crystal; symmetry; system; theory; remark; result; expt.
CaMn2O5; Pmmn, No. 59; -; PBEsol+U; -; largest spin moment on one atom 2.952 μB; -
Y2Mo2O7; Fd-3m; -1% biaxial strain in the (001) plane; HSE06; -; largest spin moment on one atom 1.796 μB; -
LaNi2S4; I41/a; spins ferromagnetic; PBEsol+U; -; largest spin moment on one atom 0.112 μB; -
UMn2Sn2; I4/mmm, No. 139; -; PBEsol+SOC; not the ground state; "largest spin moment on one atom 2.479 μB; largest orbital moment on one atom, in size 2.801 μB"; -
KFeO6Br; P312, No. 149; at p = 5 GPa; MS2; -; largest spin moment on one atom 1.581 μB; -
MnPdSeS3; Cm; -0.8% uniaxial strain along [010]; rev-vdW-DF2; -; "largest spin moment on one atom 2.624 μB; energy relative to the unstrained cell 0.432 meV/atom; uniaxial stress, positive in tension -0.881 GPa"; -
Li2MgCoN2; R3m, No. 160; -; HSE06; not the ground state; largest spin moment on one atom 2.498 μB; -
Rb2AgCrI6; P-3m1; spins ferromagnetic; HSE06; -; largest spin moment on one atom 3.231 μB; -
MnRe2O8; P-3m1, No. 164; +0.5% biaxial strain parallel to (0001); HSE06; not the ground state; largest spin moment on one atom 4.365 μB; -
double perovskite LiLa2RuO6; -; -; WC; -; largest spin moment on one atom 1.793 μB; ordered moment = 2.2 μB (for Ru, give or take 0.2, by neutron diffraction)
beta-oxygen (O); -; -; HISS; -; largest spin moment on one atom 0.659 μB; -
ScAgCu2F8; I-4; +3.6% biaxial strain in the (001) plane; r2SCAN; -; "largest spin moment on one atom 0.770 μB; energy relative to the unstrained cell 15.45 meV/atom; mean in-plane stress, positive in tension 5.538 GPa"; -
tetragonal BiFeO3; -; +2.4% strain along [110], no Poisson relaxation; PBEsol+U; -; largest spin moment on one atom 3.998 μB; unstrained BiFeO3 (rhombohedrally distorted perovskite, R3c): ordered moment = 4.11 μB (single crystal, for Fe)
Ca3IrO6; Fm-3m, No. 225; -; MN15-L; -; largest spin moment on one atom 1.834 μB; -
Cs2UI6; P-3m1, No. 164; -; HSEsol; -; largest spin moment on one atom 2.013 μB; -
Tl3MnCl5; I4/mcm; -; HSE06; -; largest spin moment on one atom 4.471 μB; -
Cu3Au-type PtNi3; -; under +2.4% shear between [110] and [001]; r2SCAN; -; largest spin moment on one atom 0.852 μB; -
YTiF6; Fm-3m, No. 225; -; HSE06; -; largest spin moment on one atom 0.909 μB; -
Y6IrO12; R-3, No. 148; [0001] axis strained uniaxially by +4.5%; r2SCAN; -; "largest spin moment on one atom 1.677 μB; energy relative to the unstrained cell 14.70 meV/atom; uniaxial stress, positive in tension 7.400 GPa"; -
MgMoF6; R-3, No. 148; -; HSE06; -; largest spin moment on one atom 1.289 μB; -
CuV2O6; P-1, No. 2; [001] axis strained uniaxially by -2%; HISS; -; largest spin moment on one atom 0.798 μB; unstrained CuV2O6 (triclinic, P-1): ordered moment = 0.7 μB (for Cu, 0 K, powder neutron diffraction with NMR extrapolation)
RuAgF6; P-31c; at 5 GPa; LDA; -; largest spin moment on one atom 1.846 μB; -
Ba2CrNbO6; Fm-3m; -; BLYP; not the ground state; largest spin moment on one atom 2.596 μB; -
GdNbO4; C2/c, No. 15; +2% biaxial strain parallel to (001); HSE06; -; largest spin moment on one atom 6.946 μB; -